- LaCu₂In₃ (P6/mmm): DFT-LDA wavenumber of the lowest-lying optical phonon at the Brillouin zone centre (negative if imaginary) 24.80 cm⁻¹
- BaCaAu₂Ag₂ (P3̄m1), at 4 GPa: HSE06 hybrid DFT wavenumber of the lowest-lying optical phonon at the Brillouin zone centre (negative if imaginary) 53.16 cm⁻¹
- inverse perovskite Ti₃InN, -1% biaxial strain in the (001) plane: PET-OMat-S (machine-learned potential) wavenumber of the lowest-lying optical phonon at the Brillouin zone centre (negative if imaginary) 160.9 cm⁻¹
- Th3P4-type zirconium(IV) nitride, +2% biaxial strain in the (001) plane, other dimensions held: PET-OMat-S (machine-learned potential) wavenumber of the lowest-lying optical phonon at the Brillouin zone centre (negative if imaginary) 105.5 cm⁻¹
- BeNbOsGa (F4̄3m): GGA-PBEsol wavenumber of the lowest-lying optical phonon at the Brillouin zone centre (negative if imaginary) 165.8 cm⁻¹
- MoSi2-type Au₂Al (I4/mmm): GGA-PBEsol wavenumber of the lowest-lying optical phonon at the Brillouin zone centre (negative if imaginary) 91.42 cm⁻¹
- dititanium nitride (Ti₂N) (P3̄m1): MACE-MPA-0 (machine-learned potential) wavenumber of the lowest-lying optical phonon at the Brillouin zone centre (negative if imaginary) 188.3 cm⁻¹
- BaPtAs₂O₈ (C2/m): r2SCAN meta-GGA wavenumber of the lowest-lying optical phonon at the Brillouin zone centre (negative if imaginary) 57.26 cm⁻¹, average high-frequency dielectric constant 3.800, direction-averaged n(0) 1.949
- La₂NiZn (Amm2), at 1.5 GPa: PET-OMat-S (machine-learned potential) wavenumber of the lowest-lying optical phonon at the Brillouin zone centre (negative if imaginary) 54.25 cm⁻¹
- γ-Si3N4 (Fd-3m), +0.8% uniaxial strain along [001]: r2SCAN meta-GGA wavenumber of the lowest-lying optical phonon at the Brillouin zone centre (negative if imaginary) 314.4 cm⁻¹, average lattice thermal conductivity at 300 K 113.6 W m-1 K-1, κ_lat ⊥ c at 300 K 114.1 W m-1 K-1, lattice thermal conductivity in the c direction at 300 K 112.6 W m-1 K-1, isotropic average of the lattice thermal conductivity tensor at 300 K in the absence of isotopic disorder 116.9 W m-1 K-1 [experiment: unstrained Si3N4 (P63/m): thermal conductivity 69 W/(m K) (in the basal plane, 300 K); unstrained Si3N4 (phase not stated): thermal conductivity 0.19 W/(cm K) (300 K); unstrained Si3N4 (β, P63/m): thermal conductivity 180 W/(m K) (along c, from thermal diffusivity)]
- rhombohedral bismuth(III) telluride (R3̄m), +1.5% uniaxial strain along [11-20]: HSE06+D3(BJ) wavenumber of the lowest-lying optical phonon at the Brillouin zone centre (negative if imaginary) 43.96 cm⁻¹
- Pt₃Ag₂ (P3̄m1): r2SCAN meta-GGA wavenumber of the lowest-lying optical phonon at the Brillouin zone centre (negative if imaginary) 30.85 cm⁻¹
- SrPdAuSi₂ (I4̄m2), +1.2% uniaxial strain along [110]: GGA-PBEsol wavenumber of the lowest-lying optical phonon at the Brillouin zone centre (negative if imaginary) 59.21 cm⁻¹
- Hg₃SeTe₂ (I4̄m2), -2.25% uniaxial strain along [100]: GGA-PBEsol wavenumber of the lowest-lying optical phonon at the Brillouin zone centre (negative if imaginary) 16.86 cm⁻¹
- KPH₂ (Imm2): HSE06 hybrid DFT wavenumber of the lowest-lying optical phonon at the Brillouin zone centre (negative if imaginary) 95.44 cm⁻¹
- AgAl₂S₃I (Cm): GGA-PBEsol wavenumber of the lowest-lying optical phonon at the Brillouin zone centre (negative if imaginary) 28.09 cm⁻¹, average high-frequency dielectric constant 5.498, direction-averaged n(0) 2.345
- Lu₂CCl₂ (R3̄m): DFT-LDA wavenumber of the lowest-lying optical phonon at the Brillouin zone centre (negative if imaginary) 95.45 cm⁻¹
- Co3Sn2Ge2 (Immm): GGA-PBEsol wavenumber of the lowest-lying optical phonon at the Brillouin zone centre (negative if imaginary) -76.49 cm⁻¹
- Ti₃NbCN₃ (P4/mmm): GGA-PBEsol wavenumber of the lowest-lying optical phonon at the Brillouin zone centre (negative if imaginary) 226.5 cm⁻¹
- CoNiCu₄ (P4/mmm): GGA-PBEsol wavenumber of the lowest-lying optical phonon at the Brillouin zone centre (negative if imaginary) 94.08 cm⁻¹
- BAlAs₂ (Pmm2), -3% biaxial strain in the (001) plane: r2SCAN meta-GGA wavenumber of the lowest-lying optical phonon at the Brillouin zone centre (negative if imaginary) 68.70 cm⁻¹
- GeSnS2Se2 (Cm), on the lattice of ZrSnS2Se2: rVV10 wavenumber of the lowest-lying optical phonon at the Brillouin zone centre (negative if imaginary) 62.48 cm⁻¹
- ordered Cd₀.₅Hg₀.₅S (P3m1), -1.2% biaxial strain in the (0001) plane: GGA-PBEsol wavenumber of the lowest-lying optical phonon at the Brillouin zone centre (negative if imaginary) 30.75 cm⁻¹, average lattice thermal conductivity at 300 K 1.974 W m-1 K-1, κ_lat ⊥ c at 300 K 2.114 W m-1 K-1, lattice thermal conductivity in the c direction at 300 K 1.694 W m-1 K-1, isotropic average of the lattice thermal conductivity tensor at 300 K in the absence of isotopic disorder 1.997 W m-1 K-1
- CsRbGeBr4 (I4mm), +1% biaxial strain in the (110) plane: r2SCAN meta-GGA wavenumber of the lowest-lying optical phonon at the Brillouin zone centre (negative if imaginary) -68.11 cm⁻¹, average high-frequency dielectric constant 4.523, direction-averaged n(0) 2.127